First-principles data

PET-MAD-S 1.6 (machine-learned potential) run on Mo4NbTa in P3m1, no. 156 finished: formation energy = -0.07 eV per atom
DFT-PBEsol run on AlCaSi in Imma, no. 74 finished: bulk modulus = 68 GPa
MACE-MPA-0 (machine-learned potential) run on Ga2S4Sb in I4/m, no. 87 finished: volume = 25.5 Å³ per atom
DFT-PBEsol run on HfZrAg2 in P4mm finished: density of states within about 0.2 eV of the Fermi level = 0.538 states/eV per atom, mean Fermi velocity = 4.791 10⁵ m/s, shear modulus (Hill average) = 56.21 GPa, Young's modulus (Hill average) = 147.0 GPa, elastic constant C11 = 170.6 GPa, elastic constant C12 = 106.1 GPa
DFT-PBEsol run on Mg4Pt3AuSb4 in P-43m finished: computed band gap = 0.00 eV
HSE06+D3 run on Zn2SeCl2 in P-3m1 (remark: without LO-TO splitting) finished: highest zone-center phonon frequency = 265 cm⁻¹
DFT-PBEsol run on O7P2Sr2 in C2/m, no. 12 finished: formation energy = -2.83 eV per atom
SevenNet-0 (machine-learned potential) run on C2STa4Zn in P-6m2, no. 187 finished: volume = 14.3 Å³ per atom
LDA (VWN) run on Se2Si in P-3m1, no. 164 finished: computed band gap = 0.32 eV [experiment: Se2Si (phase not stated): band gap 2.4 eV]
DFT (r2SCAN) run on Ag4Au2NbS8Ta in P-4m2, no. 115 finished: volume = 27.3 Å³ per atom
hybrid DFT (HSE06) run on CoF6Tl in R-3, no. 148 finished: net magnetic moment = 0.50 μB per atom
LC-ωPBE run on KLaO6Ti2 in Imm2, no. 44, in the unit cell of KLaSn2O6 finished: computed smallest direct gap = 9.484 eV
hybrid DFT (HSE06) run on CaSe4SnTl2 in I-42m, no. 121 finished: density = 6.132 g/cm³, mean distance to the nearest neighbour = 2.797 Å, lattice constant a = 8.112 Å, lattice constant c = 7.270 Å, mean distance from the Sn site to its 4 nearest neighbours = 2.547 Å
DFT (r2SCAN) run on GeN2Na2 in I4/mmm, no. 139 (remark: doubtful) finished: hole mass (harmonic mean over directions) = 1.813 m_e
DFT-PBEsol run on MnAl2S2Se2 in P1 finished: volume = 22.5 Å³ per atom
PET-OMAD-S (machine-learned potential) run on As2Cd in I4122, no. 98, +0.8% [001] uniaxial strain finished: lowest optical phonon at the zone centre (negative if imaginary) = 46.50 cm⁻¹
SevenNet-l3i5 (machine-learned potential) run on AsAuO2 in P21/m, no. 11, -1.6% (001) biaxial strain (remark: doubtful: it relaxed to a cell whose proportions differ from the given one's by over 8%) finished: volume = 16.4 Å³ per atom
HSE06+D3(BJ) run on NbReS3Se in P3m1, no. 156 finished: net magnetic moment = 0.04 μB per atom
GFN1-xTB (tight binding) run on C4NbTi7 in R3m, no. 160 finished: volume = 12.0 Å³ per atom
DFT-PBEsol run on AsTe2Y3 in P-3m1, no. 164 (remark: without LO-TO splitting) finished: highest zone-center phonon frequency = 212 cm⁻¹
BEEF-vdW run on HfZr2Pd in P4/mmm (remark: without LO-TO splitting) finished: highest zone-center phonon frequency = 182 cm⁻¹
DFT (r2SCAN) run on CdO in R3m finished: energy relative to the zinc blende structure = -8.64 meV/atom
DFT (r2SCAN) run on GeSn3 in Cmme finished: density = 5.251 g/cm³, mean distance to the nearest neighbour = 2.688 Å, lattice constant a = 4.503 Å, lattice constant b = 11.22 Å, lattice constant c = 10.73 Å, mean distance from Sn to its 4 nearest neighbours = 2.804 Å
DFT-PBEsol run on TiP4 in C2/m finished: bulk modulus = 113 GPa
hybrid DFT (HSE06) run on GaHfRh4Zn2 in P4/mmm, no. 123 finished: formation energy = -0.97 eV per atom
DFT (r2SCAN) run on rutile O2Ta finished: density of states within about 0.2 eV of the Fermi level = 0.374 states/eV per atom
hybrid DFT (HSE06) run on Al4NP2Sb in P-4m2 finished: lowest optical phonon at the zone centre (negative if imaginary) = 69.93 cm⁻¹
MS0 run on GeMg2O6Si in C2/m, no. 12 finished: energy of mixing from MgSiO3 and MgGeO3 in the Cmcm structure = 8.562 meV/atom
PET-OMat-S (machine-learned potential) run on monoclinic NiP2, +1.5% (010) biaxial strain (remark: without LO-TO splitting) finished: highest zone-center phonon frequency = 443 cm⁻¹
DFT-PBEsol run on Ir3Si in P4/mmm finished: resistivity times mean free path, ρλ (mean over directions) = 5.361 10⁻¹⁶ Ω m², resistivity times mean free path, ρλ (in the basal plane) = 5.221 10⁻¹⁶ Ω m², resistivity times mean free path, ρλ (along c) = 5.665 10⁻¹⁶ Ω m², Poisson's ratio (Hill average) = 0.338, longitudinal speed of sound in a polycrystal = 5.140 km/s, transverse speed of sound in a polycrystal = 2.543 km/s
hybrid DFT (HSE06) run on AlInP2 in P-4m2, no. 115, +3% (001) biaxial strain finished: computed smallest direct gap = 2.412 eV [experiment: Al0.5In0.5P (alloy, F-43m): smallest direct gap 2.69 eV (film, 5 K)]
DFT (r2SCAN) run on HfN3NbV in P312, no. 149 finished: density of states within about 0.4 eV of the Fermi level = 0.317 states/eV per atom, spin polarisation near the Fermi level = -44.67 %, largest spin moment on one atom = 1.571 μB